MACE-MPA-0 (machine-learned potential) predicts that ordered Sc₀.₅In₀.₅N (space group No. 166) has a heat of formation of -0.81 eV atom⁻¹.

PBE+U predicts that LiNiVF₆ (space group No. 102) has a largest atomic spin magnetic moment of 1.890 Bohr magnetons.

LDA predicts that Bi₂Se (space group No. 164) (under biaxial strain of +1% in the (0001) plane) has a mean density of states in a window of roughly ±0.4 eV centred on E_F of 0.555 states/eV per atom.

rVV10 gives CdCl2-type NiCl₂ (remark: without LO-TO splitting) a highest optical phonon frequency at Γ of 257 1/cm.

PET-MAD-S 1.6 (machine-learned potential) gives HfTaW2Si4 (space group Pmmm) a cell volume per atom of 15.5 Å^3/atom.

PBE+D3(BJ) gives wurtzite ZnS (space group P63mc) (remark: without LO-TO splitting) a highest optical phonon frequency at Γ of 339 1/cm. As measured, ZnS (F-43m) has a highest zone-centre phonon of 277.5 cm⁻¹ (16 K, Raman scattering).

MACE-MPA-0 (machine-learned potential) gives HfMoV₂S₈ (space group No. 10) a lowest optical phonon frequency at Γ (imaginary shown as negative) of 61.68 1/cm.

rev-vdW-DF2 predicts that ordered W₀.₂₅Mo₀.₇₅Te₂ (space group No. 25) (remark: doubtful) has an electron band mass of 0.48 m_0.

PBE gives thortveitite-type Cd2As2O7 (space group C2/m) (+1.5% biaxial strain in the (001) plane) a computed smallest direct gap of 1.827 eV.

PBEsol gives ordered Mg₀.₇₅Cd₀.₂₅Te (space group No. 215) a bulk modulus B of 38 GPa.

r²SCAN predicts that PbBi2SnO6 (space group R3) (remark: doubtful: it includes the strain energy of another functional's geometry) has a heat of formation of -1.43 eV atom⁻¹.

MACE-MPA-0 (machine-learned potential) gives Mg₂SiO₄ (space group No. 164) a lowest optical phonon frequency at Γ (imaginary shown as negative) of 138.2 1/cm.

PBEsol gives ordered Sc₀.₅Ga₀.₅N (space group No. 156) (+4.5% biaxial (11-20) strain at constant perpendicular cell length) an electron band mass of 0.19 m_0.

HSE06@PBE predicts that a sheet of In2BiSbSe3Te3 (remark: doubtful) has an E_vac − E_CBM of 4.89 eV.

PBEsol gives YNi2P2 (space group I4/mmm) a unit cell dimension a of 3.829 Å, a c lattice constant of 9.306 Å, a ρ_calc of 6.531 g/cm3 and an average distance from each atom to its closest neighbor of 2.385 Å. As measured, it has a = 3.859, c = 9.332 Å (powder).

LDA predicts that Ti₂AgCu₃Al₂ (space group No. 6) (-4.5% biaxial (010) strain at constant perpendicular cell length) has a mean density of states in a window of roughly ±0.2 eV centred on E_F of 0.732 states/eV per atom and a largest atomic spin magnetic moment of 0.000 Bohr magnetons.

PBE gives dolomite-type Mg₀.₅Cd₀.₅CO₃ (+5.4% shear, axes [1-100] and [0001]) a static ε_r of 8.6.

rev-vdW-DF2 gives InB₃N₂P₂ (space group No. 156) a ρ_calc of 3.537 g/cm3, an average distance from each atom to its closest neighbor of 1.861 Å, a unit cell dimension a of 3.109 Å, a c lattice constant of 13.30 Å and an average of the 3 shortest interatomic distances from the In site of 2.034 Å.

PET-MAD-S 1.6+D3(BJ) (machine-learned potential) predicts that ordered ZrS₁.₇₅Se₀.₂₅ (space group No. 156) has a lowest optical phonon frequency at Γ (imaginary shown as negative) of 20.00 1/cm.

HSE06 predicts that a two-dimensional crystal of ordered Sn₀.₅Ge₀.₅Bi₂Se₄ (strained +2.4% along both in-plane axes) (remark: doubtful) has a vacuum work function of 6.02 eV.

r²SCAN gives Sr8RuMn3O16 (space group I4/mmm) a total magnetic moment per atom of 0.46 μB per atom.

BLYP predicts that HfGeSi₂O₈ (space group No. 156) has a directionally averaged hole effective mass (harmonic mean) of 1.721 m_0.

optB88-vdW gives ScTaO4 (space group P21/c) (-3.6% biaxial strain in the (001) plane, other dimensions held) an electron band mass of 1.62 m_0.

CHGNet 0.3.0 (machine-learned potential) gives rhombohedral Al₄C₃ (space group No. 166) (under biaxial strain of +3% in the (0001) plane) a strain energy of 19.80 meV per atom and an average in-plane stress (σ_xx + σ_yy)/2 (tensile > 0) of 8.947 GPa.

PBE predicts that CdSnSi₂O₇ (space group No. 5) (under biaxial strain of -0.75% in the (001) plane) has an electron band mass of 0.36 m_0.

PBE gives WAl₂ (space group No. 141) (at 4 GPa) a unit cell dimension a of 3.929 Å, a c lattice constant of 23.19 Å, a ρ_calc of 8.825 g/cm3, an average distance from each atom to its closest neighbor of 2.661 Å and an average of the 12 shortest interatomic distances from the W site of 2.771 Å.

GW (G0W0@PBE) gives wurtzite BP (space group P63mc) (-1.5% uniaxial strain along [11-20]) a computed smallest direct gap of 3.419 eV. When BP (F-43m) is measured, the smallest direct gap is 4.25 eV (film, photo- and electroreflectance).

PBE+U predicts that TlMnF₄ (space group No. 215) has a total magnetic moment per atom of 0.00 μB per atom.

optB88-vdW predicts that RuBr₃ (space group No. 193) (under biaxial strain of +2.4% in the (0001) plane) has a mean density of states in a window of roughly ±0.2 eV centred on E_F of 0.752 states/eV per atom.

PBE gives Ca₄ZnO₅ (space group No. 139) a lowest optical phonon frequency at Γ (imaginary shown as negative) of -165.4 1/cm.

PBE+U gives AgMnMoO₄ (space group No. 74) a largest atomic spin magnetic moment of 4.600 Bohr magnetons.

PBE predicts that HfTi₂VO₈ (space group No. 47) (+2% strain along [001], no Poisson relaxation) has a computed energy band gap of 0.00 eV.